r2SCAN+U gives ScMn$_{2}$O$_{4}$F (R-3m) a magnetic moment of 0.00 μB/atom.

r2SCAN+rVV10 predicts that Cu$_{2}$BaTe$_{2}$ (I4/mmm) has a density of 6.81 g/cc and a crystal binding energy relative to isolated atoms of 3.92 eV per atom.

r2SCAN meta-GGA predicts that IrLaCsH$_{5}$ (P4/nmm) has a V/N of 16.7 Å3/atom.

GGA-PBE gives Pb$_{3}$I$_{5}$Cl (P2/m) a magnetic moment of 0.00 μB/atom.

r2SCAN+rVV10 predicts that Cs2RuO4 (C2/m) has a formation energy of -1.52 eV per atom.

r2SCAN meta-GGA gives Fe$_{2}$LuO$_{4}$ (R-3m) a largest atomic magnetic moment of 3.55 Bohr magnetons, a magnetic polarization J of 0.00 T, an absolute spin polarisation at the Fermi level of 0.0 % and a lowest energy among non-FM spin configurations, referenced to FM of -73 meV per magnetic atom. Experimentally, it has a saturation moment per atom of 0.4143 μB (charge-ordered layered rhombohedral-derived, magnetisation).

r2SCAN meta-GGA gives BiLi$_{5}$O$_{4}$ (C2) a density of 5.03 g/cc, an energy relative to the most stable decomposition products of 82 meV atom⁻¹ and a crystal binding energy relative to isolated atoms of 3.92 eV per atom.

GGA-PBE gives ScNbPt2Sn2 (I-42d) a density of 10.01 g/cc and a crystal binding energy relative to isolated atoms of 5.59 eV per atom.

the Bethe-Salpeter equation (on r2SCAN's bands, from HSE06's gap) gives CsCH$_{3}$ (P6$_{3}$mc) (gap: HSE06) a first bright exciton energy (based on the HSE06 gap) of 2.33 eV.

r2SCAN meta-GGA predicts that Ni$_{3}$Li (Imm2) has a magnetic moment of 0.42 μB/atom.

a learned potential, on a structure that the potential relaxed and DFT didn't gives Be$_{2}$SiC$_{2}$ (Pnma) a volume after relaxation with a machine-learning interatomic potential instead of DFT of 8.26 Å3/atom, a ΔE$_{f}$ with both energy and relaxation from an ML potential instead of DFT of -0.222 eV per atom and a MLP-predicted formation energy with respect to competing phases for a structure relaxed by the MLP only, without DFT of 132 meV atom⁻¹.

r2SCAN meta-GGA gives GaZnVTi (F-43m) a V/N of 15.3 Å3/atom.

r2SCAN meta-GGA predicts that CrFeCu$_{2}$S$_{4}$ (I-4) has a formation energy of -0.55 eV per atom.

r2SCAN+rVV10 predicts that CsTc3Te3 (P63/m) has a density of 6.77 g/cc, an energy relative to the most stable decomposition products of 25 meV atom⁻¹, a crystal binding energy relative to isolated atoms of 4.47 eV per atom and a Fermi-level density of states of 0.28 per eV per atom.

HSE06 hybrid DFT gives PdSCl$_{2}$ (P-1) a calculated minimum direct band gap of 2.61 eV.

r2SCAN+U gives TiLiSi$_{2}$O$_{6}$ clinopyroxene (C2/c) a magnetic moment of 0.00 μB/atom.

PBEsol+DMFT at 1200 K with a fixed double counting predicts that Co$_{4}$Fe$_{3}$Si (Im-3m) (double counting: fixed, kelvin: 1200) has a smaller of the magnetic-ion shares of the valence and conduction band edge states in DMFT, taken as 0 when no gap exists or a wide band sets it of 0.0 %.

r2SCAN+U predicts that VLiSiO$_{5}$ (C2) has a calculated electronic band gap of 2.32 eV.

HSE06 hybrid DFT predicts that Ag$_{2}$GeBr$_{6}$ (R-3) has a calculated electronic band gap of 1.65 eV.

r2SCAN+rVV10 gives Cs2ZrSe3 (Cmcm) a magnetic moment of 0.00 μB/atom.

r2SCAN meta-GGA gives CoCrB$_{8}$ (P2$_{1}$2$_{1}$2) a V/N of 7.3 Å3/atom.

r2SCAN meta-GGA predicts that CuCl (F-43m) (no spin) has a formation energy of -0.29 eV per atom. In experiments on CuCl (nantokite, F-43m), the formation enthalpy is -137.2 kJ/mol (298 K).

the RPA on the volume (on PBEsol's orbitals) predicts that PdFr$_{2}$Br$_{2}$Cl$_{2}$ (Cmmm) has a V$_{0}$ (RPA) of 40.18 Å3/atom.

r2SCAN+U+rVV10 predicts that mercury chromite (HgCr$_{2}$O$_{4}$) (Fd-3m) has a density of 7.51 g/cc and an energy relative to the most stable decomposition products of 11 meV atom⁻¹. Measurements on it find a density of 7540 kg/m³ (cubic F).